DFT results

Q: What does DD-RSH-CAM give for orthorhombic MgO6Ta2 (space group Imm2, no. 44)?
A: The calculated electronic band gap is 5.66 eV.
In the lab, MgO6Ta2 (P42/mnm) shows a band gap of 4.28 eV (absorption edge in optical transmission).